First-principles data

compound & symmetry & case & theory & volume [Å^3/atom] & lab value \\
\hline
HfTaSi2 & Pmmm & - & PBE & 16.7 & - \\
AlSbO4 & P3121 & -3% biaxial strain in the (0001) plane & PBE & 15.7 & - \\
Cd4SSe3 & Cm & - & MACE-MPA-0 (machine-learned potential) & 29.2 & - \\
Bi3Se4 & R-3m & - & GFN1-xTB (tight binding) & 25.8 & volume = 29.67 Å³/atom (diffraction) \\
Ga3B3N5As & P3m1 & +0.75% biaxial strain in the (0001) plane & rev-vdW-DF2 & 10.3 & - \\
CaLa2TiO6 & P21/c & - & PBEsol & 13.3 & - \\
HZO & P-4m2 & -3% biaxial strain in the (001) plane & PBEsol & 10.5 & - \\
Zr2AgNi & P4/mmm & - & PBEsol & 17.4 & - \\
In2GaAs3 & I-4m2 & - & PBE+D3(BJ) & 26.6 & - \\
WGeSiO6 & P2 & -1% biaxial strain in the (001) plane & PBE & 16.3 & - \\
B2S2Te & I41md & -3.6% uniaxial strain along [110] & PBE & 16.7 & - \\
Ag2TaNbO6 & R3 & +2.4% biaxial strain in the (0001) plane & PET-MAD-S 1.6 (machine-learned potential) & 12.4 & - \\
CdHgSeTe & R3m & at 2 GPa & RPBE & 32.9 & - \\
BaSrZr2O6 & Amm2 & - & MACE-MPA-0 (machine-learned potential) & 15.1 & - \\
Sn4SSe2Te & Pm & - & rev-vdW-DF2 & 28.0 & - \\
Ba2TiZrO6 & P4/mmm & - & MACE-MPA-0 (machine-learned potential) & 14.2 & - \\
antifluorite magnesium stannide & Fm-3m & - & r2SCAN+SOC & 25.8 & volume = 25.80 Å³/atom (diffraction) \\
Bi6S2Se3Te4 & Cm & - & PET-OMat-S+D3(BJ) (machine-learned potential) & 30.1 & - \\
clinoenstatite (MgSiO3) & P21/c & - & SevenNet-l3i5 (machine-learned potential) & 10.8 & volume = 10.61 Å³/atom (diffraction) \\
CoSbO4 & I-4m2 & - & SevenNet-l3i5 (machine-learned potential) & 12.4 & - \\
TiMoC & P3m1 & - & PET-OMat-S (machine-learned potential) & 12.7 & - \\
NbMoAl10 & P312 & - & PBEsol & 15.6 & - \\
TiVO4 & Imm2 & - & PBE & 11.4 & - \\
Ru5Rh & C2/m & +0.8% biaxial strain in the (001) plane & PBEsol & 13.6 & - \\
Hf4WSi5 & R-3m & - & MACE-MPA-0 (machine-learned potential) & 18.3 & - \\
lithium antimonide & Fm-3m & - & LDA & 16.4 & volume = 17.75 Å³/atom (diffraction) \\
Sr3Hf2ZrO9 & P4/mmm & - & PBEsol & 13.9 & - \\
Cr3Ge & Pm-3m & - & LDA & 11.5 & - \\
Mg3Li2Au & P-3m1 & -1.5% biaxial strain in the (10-10) plane & PBEsol & 17.5 & - \\
YIn3Te4 & I422 & - & r2SCAN & 29.6 & - \\
LiLaIn6 & P4/mmm & +3% uniaxial strain along [110] & MACE-MPA-0 (machine-learned potential) & 25.9 & - \\
wurtzite SiGe & P63mc & - & PBE & 21.9 & - \\